Dy3CdO2(BH4)2Br4F in No. 143 | r2SCAN meta-GGA | average volume per atom 15.1 A^3/atom
Li6Zn2P in No. 164 | r2SCAN meta-GGA | average volume per atom 13.9 A^3/atom
CuAlS2 in Pmc21 | r²SCAN+rVV10 | average volume per atom 18.2 A^3/atom; vs expt.: CuAlS2 (I-42d): volume 18.57 Å³/atom (diffraction)
RbCdBrCl2 in No. 127 | r²SCAN+rVV10 | average volume per atom 28.5 A^3/atom
Mg6Cu16Si7 in Fm-3m | DFT (PBEsol) | average volume per atom 13.3 A^3/atom; vs expt.: volume 13.63 Å³/atom (diffraction)
NaNbN2 in No. 166 | HSE06 hybrid DFT | average volume per atom 11.8 A^3/atom
Sc7Al9O24 in Cm | r2SCAN meta-GGA | average volume per atom 9.2 A^3/atom
PtAgAu4 in No. 63 | r²SCAN+rVV10 | average volume per atom 17.0 A^3/atom
Rb2Ir3Pt7Si5 in No. 5 | DFT (PBEsol) | average volume per atom 18.2 A^3/atom
talc (Mg3Si4O10(OH)2) in No. 2 | r2SCAN meta-GGA | average volume per atom 10.9 A^3/atom; vs expt.: volume 10.12 Å³/atom (diffraction)
Na4GeNb2TeO12 in C2/m | r2SCAN meta-GGA | average volume per atom 13.2 A^3/atom
Fe18CoGa4Te4 in No. 123 | r2SCAN meta-GGA | average volume per atom 15.0 A^3/atom
Nb2Ge in No. 62 | DFT (PBEsol) | average volume per atom 16.8 A^3/atom
AlTiO3 in No. 148 | r2SCAN meta-GGA | average volume per atom 9.5 A^3/atom
CsTa2S4 in Pmmn | r2SCAN meta-GGA | average volume per atom 24.6 A^3/atom
La6PtI10 in No. 2 | r²SCAN+rVV10 | average volume per atom 42.0 A^3/atom
calcium nickel nitride in No. 131 | r²SCAN+rVV10 | average volume per atom 14.4 A^3/atom; vs expt.: volume 14.98 Å³/atom (diffraction)
LaInSe2 in R-3m | r²SCAN+rVV10 | average volume per atom 31.2 A^3/atom
Lu2O2Te in No. 62 | r2SCAN meta-GGA | average volume per atom 19.1 A^3/atom
Sc6Hf21C25 in R-3m | DFT (PBEsol) | average volume per atom 12.8 A^3/atom
PtVO4 in No. 109 | r2SCAN meta-GGA | average volume per atom 10.3 A^3/atom
AgInSeS in No. 5 | r²SCAN+rVV10 | average volume per atom 25.7 A^3/atom
RbTh2P3 in No. 194 | HSEsol | average volume per atom 29.2 A^3/atom
La2Ta2O7Br2 in No. 12 | r2SCAN meta-GGA | average volume per atom 17.0 A^3/atom
Zr2GaSi3 in No. 51 | r2SCAN meta-GGA | average volume per atom 17.1 A^3/atom
LiTi2N3 in No. 70 | r2SCAN meta-GGA | average volume per atom 9.3 A^3/atom
dicalcium ferrite in No. 62 | r2SCAN meta-GGA | average volume per atom 12.3 A^3/atom; vs expt.: volume 12.40 Å³/atom (diffraction)
TiSnBO3N in No. 143 | r2SCAN meta-GGA | average volume per atom 15.3 A^3/atom
Na3Er4Pd24GaO32 in Im-3 | r2SCAN meta-GGA | average volume per atom 11.9 A^3/atom
CuHgBe2GaTe5 in No. 4 | r²SCAN+rVV10 | average volume per atom 26.3 A^3/atom
MgFeGe2O6 in No. 146 | HSE06 hybrid DFT | average volume per atom 9.9 A^3/atom
Bi2TiO5 in No. 8, spin-unpolarized | r2SCAN meta-GGA | average volume per atom 15.3 A^3/atom